Calculated properties

GGA-PBEsol run on SrBaZrVO6 (F-43m, no. 216) finished: volume = 12.9 Å³/atom
MACE-MPA-0 (machine-learned potential) run on LiLuNiSi (F-43m, no. 216) finished: volume = 14.5 Å³/atom
LAK run on LiNbPt2 (P4/mmm, no. 123), +2% biaxial strain parallel to (001) finished: volume = 15.3 Å³/atom
PET-OMAD-S (machine-learned potential) run on In5N3As2 (I4/mmm), at 9 GPa (remark: doubtful: it relaxed to a cell whose proportions differ from the given one's by over 8%) finished: volume = 16.1 Å³/atom
GGA-PBEsol run on NaGaO2 (P63/mmc, no. 194) finished: volume = 12.4 Å³/atom [experimental value: NaGaO2 (Pna21): volume 13.12 Å³/atom (diffraction)]
GGA-PBEsol run on Ga3Al5As8 (Cm, no. 8), under uniaxial strain of +2.25% in the [001] direction finished: volume = 23.1 Å³/atom
HSE run on V2CSb (P63/mmc), +4.5% biaxial strain in the (0001) plane finished: volume = 14.0 Å³/atom
vdW-DF run on YInSe3 (R3m, no. 160) finished: volume = 31.5 Å³/atom
r²SCAN run on LuFeNO (P4/mmm, no. 123), spin-parallel state finished: volume = 11.8 Å³/atom
GGA-PBEsol run on TcCuF6 (R-3, no. 148) finished: volume = 12.4 Å³/atom
PET-OMat-S (machine-learned potential) run on CoAu2Ga2 (P3m1, no. 156) finished: volume = 17.1 Å³/atom
GGA-PBEsol run on Bi2S2Te (I4/mmm, no. 139) finished: volume = 26.8 Å³/atom
GGA-PBEsol run on Ag4Cd2SiGeSe4Te4 (C2, no. 5) finished: volume = 28.1 Å³/atom
GAM run on MnFe5PtCo (Amm2, no. 38) finished: volume = 12.9 Å³/atom
GGA-PBEsol run on Nb7Co (Im-3m, no. 229) finished: volume = 16.5 Å³/atom
rVV10 run on C6H15N3O7 (P21, no. 4), at 0.5 GPa finished: volume = 8.3 Å³/atom [experimental value: C6H15N3O7 (P21) at ambient pressure: volume 8.83 Å³/atom (293 K, diffraction)]